Simulation summary

crystal; symmetry; system; lab value; functional; remark; result
monoclinic VScP2O8; C2/m; Vac_O^× (site 3 of 3), 36-atom supercell; -; BLYP; -; "net spin moment of the cell 6 μB; largest spin moment on one atom 1.890 μB"
trigonal GaB2P2Sb; P3m1; (11-20) slab, 9.0 Å thick film; -; r2SCAN meta-GGA; -; "mean distance to the nearest neighbour 2.059 Å; distance between the film's outermost nuclei 8.080 Å; shortest distance between two atoms 1.901 Å"
tetragonal Ru2Nd2O7; I41/amd; -; Ru2Nd2O7 (Fd-3m): ordered moment = 1.54 μB (for Nd, at 0.4 K, by neutron diffraction, on a powder); r2SCAN meta-GGA; doubtful; "density of states within about 0.4 eV of the Fermi level 0.315 states/eV per atom; spin polarisation near the Fermi level 88.54 %; largest spin moment on one atom 2.655 μB"
La2Cu3Al; P63/mmc; -; -; GGA-PBEsol; -; calculated band gap 0.00 eV
HfSeTe; F-43m; (100) surface, 9.7 Å film; -; HISS; -; electron affinity 4.92 eV
Fe2P2O7; -; slab cut parallel to the (010) plane, t ≈ 12 Å, outermost Fe atoms replaced with Co; -; r2SCAN meta-GGA; -; electron affinity 4.25 eV
InAl3N2P2; P3m1; -; -; GGA-PBEsol; -; formation energy -0.42 eV/atom
Ta3W3Mo2; Amm2; Nb substituting for Ta (next to 2 Mo, 2 Ta and 4 W), 1 in 12; -; r2SCAN meta-GGA; -; density of states within about 0.4 eV of the Fermi level 0.568 states/eV per atom